Calculated properties

Task: estimate the r2SCAN result for MnNi2Au [P4/mmm].
Answer: reflectance at a wavelength of 450 nm 58 %, reflectance at a wavelength of 550 nm 63 %, reflectance at a wavelength of 633 nm 63 % and reflectance at a wavelength of 650 nm 61 %

Q: What does HSE06 give for Cs2Na2ZnAs2 [R-3m]?
A: The calculated bandgap is 1.32 eV.

Q: What does r2SCAN give for perovskite strontium hafnium sulfide [Pnma]?
A: The electric field gradient (EFG) Vzz at strontium nuclei is 1.77 ×10²¹ V/m², the EFG asymmetry (Sr) is 0.29, the absolute value of the nuclear quadrupole coupling constant of strontium is 13.0 MHz, the frequency of the uppermost Sr NQR line is 2.16 MHz, the electric field gradient (EFG) Vzz at hafnium nuclei is -11.0 ×10²¹ V/m² and the EFG asymmetry (Hf) is 0.74.

Task: estimate the r2SCAN result for Ti8VBi2 [C2/m].
Answer: 46 component of the elastic stiffness tensor in Voigt notation 0.3 GPa

Task: estimate the r²SCAN+U result for Li3Mo(PO4)2 [C2/m].
Answer: valence-band hole effective mass at an angle of 3° to the reciprocal axis a* 6.2 m_e and hole eff. mass (b direction) 12 m_e

Task: estimate the r2SCAN result for Ir3Zn2Ga2 [R-3m].
Answer: optical dielectric constant (real part, 633 nm) -8.7 and imaginary dielectric function ε2(633 nm) 19

Task: estimate the r2SCAN result for CrFe2Ru [P4/mmm].
Answer: reflectance at a wavelength of 450 nm 65 %, reflectance at a wavelength of 550 nm 62 %, reflectance at a wavelength of 633 nm 64 % and reflectance at a wavelength of 650 nm 64 %

Task: estimate the r2SCAN result for Pd3Cu2Ag [P4/mmm].
Answer: resistivity–mean free path product along the worst axis 13.8 ×10⁻¹⁶ Ω m²

Q: What does r2SCAN give for Hf2TiNi4Ge4 [Immm]?
A: The shear modulus of elasticity is 94.6 GPa, the elastic modulus (E) is 240 GPa, the ν is 0.27, the calculated density is 9.75 g cm⁻³, the K is 170 GPa and the universal anisotropy index A^U is 0.11.

Task: estimate the r²SCAN+rVV10 result for TlAgNpSe3 [Cmcm].
Answer: Ag–Se nearest-neighbor distance 2.59 Å, Np–Se nearest-neighbor distance 2.85 Å and Tl–Se nearest-neighbor distance 3.26 Å

Task: estimate the GW (G₀W₀@r²SCAN) result for layered perovskite rubidium lanthanum tantalate.
Answer: calculated bandgap 4.39 eV
In the lab, it shows a band gap of 3.88 eV (powder, diffuse reflectance).

Q: What does r2SCAN give for Zr3NbZn2 [Cmmm]?
A: The formation energy per atom is -0.16 eV/atom.

Q: What does r2SCAN give for Ac2PH2Cl [P-3m1]?
A: The ratio of bulk to shear moduli (K/G) is 1.43, the longitudinal acoustic velocity is 3.98 km/s, the transverse wave speed cT is 2.40 km/s, the mean sound speed is 2.65 km/s, the Debye temperature (ΘD) is 284 K and the minimum lattice thermal conductivity κ_min is 0.63 W/m-K.

Q: What does r2SCAN give for W3Mn8Al [P3m1]?
A: The bulk modulus is 122 GPa.

Q: What does r2SCAN give for AlNb3(AsO4)6 [R3]?
A: The n-type DOS effective mass is 8.0 m_e, the effective DOS Nc (T = 300 K) is 5.7e+20 per cm³, the energy offset of the second conduction band from the first is 0.01 eV, the effective hole mass is 14 m_e, the density of states effective mass of holes is 14 m_e and the effective density of states in the valence band at 300 K is 1.4e+21 per cm³.

Task: estimate the r2SCAN result for Ca2YRh9 [R-3m].
Answer: Ca 3d contribution to N(EF) in states per eV per Ca atom 0.14, Y 4d contribution to N(EF) in states per eV per Y atom 0.32 and Rh 4d contribution to N(EF) in states per eV per Rh atom 1.03